Computed values

Compound & Space group & Case & Theory & Remark & Result & experimental value \\
\hline
ordered Rb$_{0.75}$Na$_{0.25}$HPo & Imm2, no. 44 & - & HISS & doubtful & calculated band gap 0.7 eV & - \\
CdPbSe$_{2}$ & R3m, no. 160 & at the lattice parameters of HgCdSe$_{2}$ & DFT-PBEsol & without LO-TO splitting & top optical phonon 229 cm-1 & - \\
AlIrO$_{4}$ & Cmmm, no. 65 & - & HSEsol & - & density of states within about 0.2 eV of the Fermi level 0.272 states/eV per atom & - \\
ordered Mg$_{0.75}$Zn$_{0.25}$O & Cmmm, no. 65 & - & PET-MAD-S 1.6 (machine-learned potential) & - & volume 9 Å³/atom & - \\
LuPd2Ag & P4/mmm & - & HISS & without LO-TO splitting & top optical phonon 172 cm-1 & - \\
ordered InAs$_{0.5}$P$_{0.25}$Sb$_{0.25}$ & I$\bar{4}$, no. 82 & (001) in-plane biaxial strain of +1% & DFT-r2SCAN & without LO-TO splitting & top optical phonon 291 cm-1 & - \\
Al$_{5}$Rh$_{3}$ & P4mm, no. 99 & - & DFT-HSE06 & doubtful: it includes the strain energy of another functional's geometry & energy of formation -0.7 eV/atom & - \\
Ti$_{2}$CuAs$_{3}$ & P$\bar{4}$m2, no. 115 & - & DFT-r2SCAN & - & volume 16 Å³/atom & - \\
Bi$_{4}$Ga$_{4}$HgTe & R3m, no. 160 & - & PET-OMat-S (machine-learned potential) & - & bulk modulus 35 GPa & - \\
W$_{2}$NbS$_{4}$Te$_{2}$ & Cm, no. 8 & 3 GPa & rVV10 & - & lowest optical phonon at the zone centre (negative if imaginary) 78.20 cm⁻¹ & - \\
In$_{2}$Ru & P4/mmm, no. 123 & - & DFT (LDA) & - & energy of formation -0.1 eV/atom & - \\
A15 IrNb$_{3}$ & - & - & PBEsol+DMFT & - & largest lasting moment of a d shell in the paramagnet 0.093 μB; largest instantaneous moment of a d shell 1.720 μB; mass enhancement of the quasiparticles 1.088 & - \\
TiRe & Pm-3m & - & DFT-HSE06 & - & density of states within about 0.2 eV of the Fermi level 0.674 states/eV per atom; mean Fermi velocity 6.753 10⁵ m/s & - \\
RbScCdF6 & P312 & - & DFT-PBEsol & - & mean electron mass 0.70 m_e & - \\
CsSbS2 & R-3m & - & DD-RSH-CAM & - & calculated smallest direct gap 2.028 eV & - \\
Al$_{2}$ZnTi$_{3}$ & Cmmm, no. 65 & - & DFT-PBEsol & without LO-TO splitting & top optical phonon 326 cm-1 & - \\
ordered Zn$_{0.5}$Hg$_{0.5}$S$_{0.25}$Se$_{0.25}$Te$_{0.5}$ & Fmm2, no. 42 & - & PBE0 & - & calculated band gap 1.2 eV & - \\
Sr2ZnCuAs2 & P-6m2 & - & TM & - & density of states within about 0.2 eV of the Fermi level 0.490 states/eV per atom & - \\
Ni$_{4}$CuRh$_{3}$ & P4/mmm, no. 123 & - & DFT-PBEsol & - & volume 12 Å³/atom & - \\
WLuSr$_{2}$O$_{6}$ & C2/m, no. 12 & - & HISS & - & volume 13 Å³/atom & - \\
HfZrInAl & P4mm & - & DFT-PBEsol & - & phonon-limited resistivity at 300 K 22 μΩ cm & - \\
ordered SrMnSn$_{0.25}$Ge$_{0.75}$ & I4mm, no. 107 & - & DFT-PBEsol & not the ground state & density 5.316 g/cm³; mean distance to the nearest neighbour 2.782 Å; lattice constant a 6.214 Å; lattice constant c 14.67 Å; mean distance from Sn to its 4 nearest neighbours 2.734 Å; mean distance from Ge to its 4 nearest neighbours 2.538 Å & - \\
ThCr2Si2-type Ir$_{2}$GdSi$_{2}$ & - & - & DFT-PBEsol & - & lattice constant a 4.044 Å; lattice constant c 9.960 Å; density 12.19 g/cm³; mean distance to the nearest neighbour 2.534 Å & a = 4.06, c = 9.93 Å (X-ray diffraction) \\
Ag$_{2}$RhTi & I4/mmm, no. 139 & 1.5 GPa & PBEsol+SOC & - & density of states within about 0.2 eV of the Fermi level 0.418 states/eV per atom; mean Fermi velocity 4.024 10⁵ m/s & - \\